Computed values

orthorhombic BeB<sub>2</sub>O<sub>4</sub> in Iba2 / r2SCAN+rVV10 / volume 9.1 Å³ per atom
rhombohedral RhAl<sub>3</sub>O<sub>6</sub> in R-3, treated as non-magnetic / r2SCAN+rVV10 / volume 9.0 Å³ per atom
hexagonal Tc<sub>3</sub>Zr<sub>2</sub>Si in P6<sub>3</sub>/mmc / r²SCAN / volume 16.5 Å³ per atom
monoclinic V<sub>3</sub>Li<sub>5</sub>O<sub>8</sub> in P2/m / r2SCAN+U / volume 8.7 Å³ per atom
TbHCl2 in P63/mmc / rev-vdW-DF2 / volume 19.6 Å³ per atom
monoclinic Lu<sub>14</sub>Na<sub>4</sub>K<sub>5</sub>RbO<sub>26</sub> in Pm / r2SCANh / volume 14.4 Å³ per atom
tetragonal OsPdCl<sub>7</sub> in P4<sub>2</sub>/mmc / r²SCAN / volume 27.4 Å³ per atom
monoclinic CoLiF<sub>4</sub> in Cc / r2SCAN+U / volume 10.5 Å³ per atom; vs expt.: CoLiF4 (P21/c): volume 10.61 Å³/atom (diffraction)